| formula | symmetry | system | observed | functional | remark | result |
|---|---|---|---|---|---|---|
| InGa2AlSb4 | No. 121 | neutral H_i defect, periodic cell with 32 atoms | - | DFT (r2SCAN) | - | computed widest band gap in the vicinity of the Fermi level 0.273 eV; computed energy gap between occupied and unoccupied states 0.000 eV |
| NbS3-I | No. 2 | Mn_Nb defect (site 2 of 2), site fraction 1/8 | undoped NbS3 (P-1): band gap 1.0 eV (photoconduction edge) | GAM | doubtful | computed widest band gap in the vicinity of the Fermi level 0.204 eV |
| 8H-ZnS | - | W_Zn defect (site 4 of 4), site fraction 1/24 | undoped ZnS (8H, P63mc): band gap 3.83 eV | hybrid DFT (HSE06) | - | computed widest band gap in the vicinity of the Fermi level 1.982 eV; computed energy gap between occupied and unoccupied states 0.804 eV |
| chalcopyrite CuAlSe2 | I-42d | Ni substituting for Cu, 25% Ni | undoped CuAlSe2 (I-42d): band gap 2.67 eV (295 K) | MN12-SX | - | computed widest band gap in the vicinity of the Fermi level 1.682 eV; computed energy gap between occupied and unoccupied states 1.682 eV; total magnetization of the cell 1 μB; largest local magnetic moment (spin contribution) 1.009 μB |
| ScGaN2 | No. 156 | Sn_Ga defect, site fraction 1/9 | - | DFT (r2SCAN) | - | computed widest band gap in the vicinity of the Fermi level 2.102 eV; computed energy gap between occupied and unoccupied states 0.000 eV |
| NiS6F2 | No. 12 | Co_Ni defect, site fraction 1/4 | - | r²SCAN+rVV10 | not the ground state | computed widest band gap in the vicinity of the Fermi level 0.953 eV; computed energy gap between occupied and unoccupied states 0.953 eV |
| SrH12O6Cl2 | No. 150 | Br_Cl defect, site fraction 1/4 | - | HISS | - | computed widest band gap in the vicinity of the Fermi level 6.674 eV; computed energy gap between occupied and unoccupied states 6.674 eV |
| Ge5Si11 | No. 8 | P_Si defect (site 11 of 11), site fraction 1/22 | - | optB88-vdW | - | computed widest band gap in the vicinity of the Fermi level 0.407 eV; computed energy gap between occupied and unoccupied states 0.000 eV |
| KAg2SbSe4 | No. 121 | - | - | CAM-B3LYP | doubtful | computed widest band gap in the vicinity of the Fermi level 3.310 eV |
| WMo3S2Se6 | Pm | V substituting for Mo (site 2 of 3), 1 in 6 | - | M06-SX | doubtful: the k-mesh, or the interpolation on it, may be too coarse | computed widest band gap in the vicinity of the Fermi level 0.995 eV; total magnetization of the cell 0.500 μB; largest local magnetic moment (spin contribution) 0.766 μB |
| CaCu2SiS4 | No. 121 | - | - | DD-r²SCANH | - | computed widest band gap in the vicinity of the Fermi level 3.158 eV; computed energy gap between occupied and unoccupied states 3.158 eV |
| LiNbO3-type ZnGeO3 | No. 161 | Si_Zn defect, site fraction 1/8 | - | DD-r²SCANH | - | computed widest band gap in the vicinity of the Fermi level 2.929 eV; computed energy gap between occupied and unoccupied states 2.929 eV |